First-principles data

Compound & Symmetry & System & Method & Remark & Result & measured \\
\hline
Co-Ru-Ta compound CoRuTa4 & P4/mmm, tetragonal & - & SevenNet-0 (machine-learned potential) & - & B_0 176 GPa & - \\
ruthenium iridium silicide (RuIr3Si8) & C2/m, monoclinic & - & r2SCAN+rVV10 & - & calculated bandgap energy 0.0 eV & - \\
ordered OsGe0.25Si0.75 & R3, rhombohedral & biaxially strained by -3% in the (11-20) plane & HSE06@PBE & doubtful: the step to a band edge, which was taken from another method's bands, may not hold here & calculated bandgap energy 0.6 eV & - \\
ordered MoNbS3.5Se0.5 & P3m1, trigonal & - & optB88-vdW & doubtful & density of electronic states g(E) within roughly 0.4 eV on either side of the Fermi level 0.369 states/eV per atom & - \\
ruthenium platinum nickel germanide (RuPtNi2Ge4) & Pm, monoclinic & biaxially strained by +0.75% in the (010) plane & LDA & - & volume 14 Å³ per atom & - \\
gallium aluminum nitride (Ga2AlN3) & P-3m1, trigonal & under an applied pressure of 8 GPa & GGA-PBE & doubtful & harmonic mean of the directional hole effective masses 0.756 mₑ & - \\
potassium magnesium yttrium nitride (KMgYN2) & P-4m2, tetragonal & under an applied pressure of 2 GPa & TPSS & - & harmonic mean of the directional hole effective masses 2.496 mₑ & - \\
NbWS2Se2 & P3m1, trigonal & - & r²SCAN & doubtful: it includes the strain energy of another functional's geometry & formation enthalpy -0.9 eV atom⁻¹ & - \\
SnGeSi2O8 & Cmmm & - & GGA-PBE & - & formation enthalpy -2.0 eV atom⁻¹ & - \\
ordered Sn0.5Ge0.25Si0.25O2 & C2, monoclinic & ε_biax = +1.5% in the (100) plane, all other strains zero & HSE06@PBE & - & calculated bandgap energy 4.4 eV & - \\
Pt-Cu-Sn compound PtCuSn2 & P-3m1, trigonal & - & PET-OMAD-S (machine-learned potential) & - & polycrystalline shear modulus in the Voigt-Reuss-Hill approximation 36.72 GPa; Hill-averaged Young's modulus 98.50 GPa; elastic stiffness coefficient c11 138.0 GPa; elastic stiffness coefficient c12 90.72 GPa; elastic stiffness coefficient c13 72.19 GPa; elastic stiffness coefficient c33 188.2 GPa & - \\
ordered Hf0.5Zr0.5O2 & I41/a, tetragonal & biaxially strained by +3% in the (001) plane & GGA-PBEsol & - & strain energy 33.70 meV per atom; average of the two in-plane principal stresses (tension taken as positive) 16.06 GPa & - \\
ordered In0.5Ga0.5Se & - & free-standing 2D crystal, in-plane ε_xx = ε_yy = +1.5% & PET-MAD-S 1.6+D3(BJ) (machine-learned potential) & - & lowest optical phonon frequency at Γ (imaginary shown as negative) 42.83 cm-1 & - \\
ordered Sc0.4In0.4Ga0.2N & R3m, rhombohedral & biaxially strained by +1% in the (0001) plane & MACE-MPA-0 (machine-learned potential) & - & volume 12 Å³ per atom & - \\
ordered Ba0.5Sr0.5RuO3 & Fm-3m, cubic & - & vdW-DF-cx & - & magnetization M 0.3 μB per atom & - \\
scandium zinc indium oxide (ScZnInO4) & R3m, rhombohedral & - & MACE-MPA-0 (machine-learned potential) & - & lowest optical phonon frequency at Γ (imaginary shown as negative) 52.65 cm-1 & - \\
lithium hexafluoromanganate(IV) & P-31c, trigonal & [0001] axis strained uniaxially by +1.5% & MACE-MPA-0 (machine-learned potential) & - & volume 11 Å³ per atom & unstrained Li2MnF6 (P-3m1): volume 10.44 Å³/atom (diffraction) \\
ordered Hf0.5Ti0.5S2 & - & free-standing 2D crystal, in-plane ε_xx = ε_yy = +2% & HSE & - & E_vac − E_VBM 6.8 eV & - \\
NaLaZr2O6 & Fm-3m & - & r²SCAN & - & formation enthalpy -3.4 eV atom⁻¹ & - \\
Ir-Co-Pt-Al compound Ir2CoPtAl4 & Cmmm, orthorhombic & - & r²SCAN & - & formation enthalpy -0.9 eV atom⁻¹ & - \\
Ti-Mo compound TiMo2 & Fmmm, orthorhombic & uniaxial [010] strain of +2%, laterally clamped & GGA-PBE & - & density of electronic states g(E) within roughly 0.2 eV on either side of the Fermi level 1.076 states/eV per atom; average electron speed at the Fermi level 4.407 10⁵ m/s; strain energy 5.067 meV per atom; uniaxial tensile stress (negative in compression) 5.638 GPa & - \\
Bi2SeTe2 & - & free-standing 2D crystal & HSE & - & E_vac − E_VBM 5.9 eV & - \\
alpha-lanthanum sulfide & - & biaxially strained by +1.5% in the (001) plane & PET-OMat-S (machine-learned potential) & - & volume 26 Å³ per atom & unstrained La2S3 (Pnma): volume 25.78 Å³/atom (diffraction) \\
SnGe4SeTe4 & R3m & +1.5% uniaxial strain along [0001], other dimensions held & GGA-PBEsol & - & strain energy 0.919 meV per atom; uniaxial tensile stress (negative in compression) 0.814 GPa & - \\
scandium aluminum nitride (Sc2AlN3) & P-3m1, trigonal & ordering with P-3m1 symmetry, 33% of pairs unlike & r²SCAN & - & volume 10 Å³ per atom & - \\
ordered Hg0.75Zn0.25Se0.5Te0.25S0.25 & Pm, monoclinic & biaxially strained by +2% in the (001) plane & MACE-MPA-0 (machine-learned potential) & - & volume 30 Å³ per atom & - \\
Si5C4Ge & Imm2 & -3% uniaxial strain along [010], other dimensions held & r²SCAN & doubtful & strain energy 13.88 meV per atom & - \\
lanthanum yttrium lutetium oxide (LaYLu2O6) & R32, rhombohedral & - & HSE06@PBE & - & calculated smallest direct gap 5.713 eV & - \\
FeIrNi2 & Fm-3m & - & GGA-PBE & doubtful: a missing or small moment may come from starting with too little spin, or none & formation enthalpy 0.3 eV atom⁻¹ & - \\
Mn-Co compound MnCo & R-3m, rhombohedral & [11-20] axis strained uniaxially by +1% & GGA-PBE & - & density of electronic states g(E) within roughly 0.4 eV on either side of the Fermi level 1.639 states/eV per atom; spin polarization near E_F 4.90 %; largest local magnetic moment (spin contribution) 0.573 Bohr magnetons; strain energy 1.130 meV per atom; uniaxial tensile stress (negative in compression) 3.533 GPa & - \\
Ba-Sn compound BaSn5 & P6/mmm, hexagonal & - & r²SCAN & - & ρ 6.334 g/cc; nearest-neighbor distance averaged over all atoms 3.301 Å; lattice constant a 6.528 Å; lattice parameter c 5.192 Å; mean first-shell distance at the Sn site 3.227 Å & a = 5.368, c = 7.097 Å (hexagonal, AlB2-derived variant, 300 K, powder x-ray diffraction with Si internal standard) \\
cadmium zinc selenide (Cd2ZnSe3) & I-4m2, tetragonal & - & PBE0@PBE & - & calculated bandgap energy 2.2 eV & Cd2ZnSe3 (alloy, P63mc): band gap 1.99 eV (295 K, photoluminescence) \\